DFT results

CdZn4SSe4 (R3m) | r²SCAN | a-axis lattice constant: 4.020 Å | lattice parameter c: 49.73 Å | ρ: 5.166 g cm⁻³ | ⟨d$_{NN}$⟩: 2.436 Å
TiAgKF$_6$ (No. 149) | r²SCAN | a-axis lattice constant: 5.915 Å | ρ: 3.311 g cm⁻³ | ⟨d$_{NN}$⟩: 2.030 Å
GaZr$_4$Si (No. 97) | r²SCAN | a-axis lattice constant: 6.663 Å | lattice parameter c: 5.375 Å | ρ: 6.441 g cm⁻³ | ⟨d$_{NN}$⟩: 2.799 Å
Co$_2$YbGe$_2$ (No. 139) | r²SCAN | a-axis lattice constant: 3.911 Å | lattice parameter c: 10.12 Å | ρ: 9.355 g cm⁻³ | ⟨d$_{NN}$⟩: 2.457 Å | average distance from Yb to its 16 nearest neighbors: 3.129 Å
FePt2Mn (C2/m) | PBEsol | a-axis lattice constant: 5.452 Å | b-axis lattice constant: 7.356 Å | lattice parameter c: 2.736 Å | ρ: 15.16 g cm⁻³ | ⟨d$_{NN}$⟩: 2.664 Å | average distance from Mn to its 12 nearest neighbors: 2.688 Å
CoFeCrSi (No. 216) | PBEsol | a-axis lattice constant: 5.545 Å | ρ: 7.592 g cm⁻³ | ⟨d$_{NN}$⟩: 2.401 Å
Ta$_2$O$_5$ (tantalum pentoxide) (No. 12) | r²SCAN | a-axis lattice constant: 8.446 Å | b-axis lattice constant: 6.765 Å | lattice parameter c: 5.603 Å | ⟨d$_{NN}$⟩: 1.867 Å | β (conventional cell): 130.0 deg | minimum first-shell distance around O: 1.841 Å
langasite-type Ca$_3$Ga$_3$Si$_2$TaO$_{14}$ | HSE06 | a-axis lattice constant: 8.132 Å | lattice parameter c: 4.981 Å | ρ: 4.602 g cm⁻³ | ⟨d$_{NN}$⟩: 1.818 Å | average distance from Ga to its 4 nearest neighbors: 1.845 Å [measured: a = 8.107, c = 4.982 Å (single crystal, single-crystal X-ray diffraction), density = 4.63 g/cm³ (langasite type, single crystal, 298 K)]
scheelite-type yttrium orthovanadate (No. 88) | HSE06 | a-axis lattice constant: 5.015 Å | lattice parameter c: 11.21 Å | ρ: 4.803 g cm⁻³ | ⟨d$_{NN}$⟩: 1.816 Å | average distance from Y to its 8 nearest neighbors: 2.370 Å [measured: a = 5.032, c = 11.233 Å (powder, synchrotron X-ray diffraction); YVO4 (I41/amd): density = 4.22 g/cm³ (298 K)]
Sn$_6$PtPdSr$_2$ (No. 38) | r²SCAN | a-axis lattice constant: 6.872 Å | b-axis lattice constant: 6.845 Å | lattice parameter c: 11.19 Å | ρ: 7.505 g cm⁻³ | ⟨d$_{NN}$⟩: 2.824 Å
AlTe (aluminum monotelluride) (No. 160), under 2 GPa | r2SCAN+D3(BJ) | a-axis lattice constant: 4.022 Å | lattice parameter c: 25.00 Å | ρ: 4.396 g cm⁻³ | ⟨d$_{NN}$⟩: 2.588 Å | minimum first-shell distance around Al: 2.529 Å | distance from Al to its farthest first-shell neighbor: 2.647 Å
Co$_2$Sc$_3$Mg (No. 123) | r²SCAN | a-axis lattice constant: 3.177 Å | ρ: 4.172 g cm⁻³ | ⟨d$_{NN}$⟩: 2.777 Å | average distance from Co to its 8 nearest neighbors: 2.725 Å